Simulation summary

With PBEsol, we obtain for NbTaTi2N4 (space group P2/m, No. 10) (under 8 GPa) a theoretical E_gap of 0.00 eV. With PBEsol, we obtain for MnFeGe4 (space group I422) (+1% biaxial strain in the (100) plane) a net magnetic moment μ of 0.42 Bohr magnetons per atom. With PBE+D3(BJ), we obtain for 2H-WSe2 (space group P63/mmc, No. 194) (+2% biaxial strain parallel to (0001)) a minimum optical phonon frequency ω_min at the Γ point (imaginary modes negative) of 24.68 cm^-1 and a one-third of the trace of the high-frequency dielectric tensor of 13.28. With PBEsol, we obtain for ordered Si0.5Sn0.5 (space group P63mc, No. 186) (uniaxial strain ε = -1% along [1-100]) (remark: without LO-TO splitting) a highest Γ-point phonon frequency of 347 cm^-1. Calculations on IrCu5 (space group C2/m) (on the lattice of NiCu5) with vdW-DF yield a density of states within about 0.2 eV of the Fermi energy of 0.577 states/eV per atom. Calculations on a sheet of SnGeSe2 (+4.8% biaxial strain in its plane) with PBE (remark: doubtful) yield an electron affinity of 3.82 eV. With PBEsol, we obtain for AsGe2BiSe5 (space group P3m1, No. 156) (remark: doubtful: it includes the strain energy of another functional's geometry) a formation energy per atom of -0.24 eV atom⁻¹. Calculations on ordered Al0.6Ga0.4N (space group R-3m, No. 166) with MACE-MPA-0 (machine-learned potential) yield a formation energy per atom of -0.76 eV atom⁻¹. With mBJ, we obtain for Hf3SiO8 (space group Cmmm, No. 65) (ordered variant in Pmmm) a theoretical E_gap of 4.64 eV. When GaInO3 (β-Ga2O3 type, C2/m) is measured, the band gap is 3.3 eV (approximate). Calculations on GaInO3 (space group R-3, No. 148) with PBE+D3(BJ) yield a theoretical E_gap of 1.43 eV. With PET-MAD-S 1.6 (machine-learned potential), we obtain for Sn3GeSi6 (space group R3m) a formation energy per atom of 0.14 eV atom⁻¹. Calculations on ordered Ge0.3125Si0.6875 (space group Pm, No. 6) (-2% biaxial strain parallel to (010)) with PBE yield a strain energy per atom of 10.74 meV atom⁻¹ and a mean in-plane normal stress in the tension-positive convention of -3.869 GPa. Calculations on Cu3CdS4 (space group Amm2, No. 38) with PBEsol yield a formation energy per atom of -0.21 eV atom⁻¹. Calculations on Zn2GeSiN4 (space group Pc, No. 7) (uniaxial strain ε = +1.2% along [001]) with PET-MAD-S 1.6 (machine-learned potential) yield a strain energy per atom of 1.358 meV atom⁻¹ and a uniaxial stress (+ tensile, − compressive) of 3.438 GPa. With MACE-MPA-0 (machine-learned potential), we obtain for LaCrTeO6 (space group P-31m) an average volume per atom of 14.5 Å³ per atom. Calculations on CdHg (space group P-6m2) with PBEsol yield a theoretical E_gap of 0.00 eV. Calculations on HfZr2N3 (space group C2/m) with PBEsol yield an average volume per atom of 11.6 Å³ per atom. Calculations on AgNaCl2 (space group P4/mmm, No. 123) with PBE yield an average volume per atom of 22.8 Å³ per atom. Experimentally, ZnGeAs2 (I-42d) has a melting point of 850 °C. With PBEsol, we obtain for chalcopyrite ZnGeAs2 (space group I-42d) a melting temperature Tm of 861.6 K. Calculations on IrMn3 (space group P63/mmc, No. 194) (+1.8% shear deformation between [1-100] and [0001]) with PBE yield a density of states within about 0.2 eV of the Fermi energy of 1.111 states/eV per atom, a strain energy per atom of 1.924 meV atom⁻¹ and a shearing stress of 2.958 GPa. Experiment gives unstrained Zn2CaP2 (P-3m1) a volume of 19.31 Å³/atom (diffraction). With PBEsol, we obtain for Zn2CaP2 (space group P-3m1, No. 164) (+1.5% biaxial strain parallel to (10-10)) an average volume per atom of 19.0 Å³ per atom. Calculations on ZrAg2SrS4 (space group Cmm2, No. 35) with PBE yield a minimum optical phonon frequency ω_min at the Γ point (imaginary modes negative) of 41.99 cm^-1. With PBEsol, we obtain for ordered AlSb0.5As0.5 (space group P-4m2, No. 115) a directionally averaged hole effective mass (harmonic mean) of 0.175 m0, a Voigt–Reuss–Hill shear modulus of 32.82 GPa, a Young's modulus (Voigt–Reuss–Hill average) of 82.96 GPa, a stiffness matrix element C11 of 108.8 GPa and a stiffness matrix element C12 of 23.91 GPa. Calculations on YScGe (space group I4/mmm) with PET-OMat-S (machine-learned potential) yield a bulk elastic modulus of 67 GPa.